We ran r²SCAN on F₄₀Ga₇MoSn₈ (P1̄, #2) (remark: the magnetic order is undecided) and found that its largest atomic moment is 1.70 μB, its magnetisation is 0.04 T and its lead of parallel spins over the best other order is 0.0 meV per magnetic atom.
When MoO₇Y₃ (C222₁, #20) is calculated with r2SCAN+U (remark: the magnetic order is undecided), the largest atomic moment is 0.53 μB, the magnetisation is 0.08 T and the lead of parallel spins over the best other order is 0.0 meV per magnetic atom.
When Zr2Co (Fd-3m) is calculated with r²SCAN (remark: the magnetic order is undecided), the largest atomic moment is 0.37 μB, the magnetisation is 0.00 T, the size of the spin polarisation at Fermi level is 0.00 % and the lead of parallel spins over the best other order is -0.6 meV per magnetic atom.
When In2MnNiO6 (P21/c) is measured, the ordered moment is 3 μB (for Mn, 1.5 K, neutron powder diffraction). When In₂MnNiO₆ (P2₁/c, #14) is calculated with r2SCAN+U, the largest atomic moment is 2.74 μB, the magnetisation is 0.56 T and the lead of parallel spins over the best other order is 9 meV per magnetic atom.
When Ni₁₆O₄₈Sr₁₅Ta (P1, #1) is calculated with r2SCAN+U (remark: the magnetic order is undecided), the largest atomic moment is 0.90 μB, the magnetisation is 0.01 T and the lead of parallel spins over the best other order is 0.0 meV per magnetic atom.
When NiO₆Pt₂Zn (R3, #146) is calculated with r²SCAN (remark: the magnetic order is undecided), the largest atomic moment is 1.59 μB, the magnetisation is 0.22 T and the lead of parallel spins over the best other order is 0.0 meV per magnetic atom.
We ran LDA on Ag₃₂NbY₃₁ (Im3̄m, #229) (remark: the magnetic order is undecided) and found that its largest atomic moment is 1.30 μB, its magnetisation is 0.02 T, its size of the spin polarisation at Fermi level is 3 % and its lead of parallel spins over the best other order is 1 meV per magnetic atom.
When As₇Ce₂Cu₉Mn₃ (P6̄, #174) is calculated with r²SCAN, the largest atomic moment is 4.09 μB, the magnetisation is 0.00 T and the size of the spin polarisation at Fermi level is 0.00 %.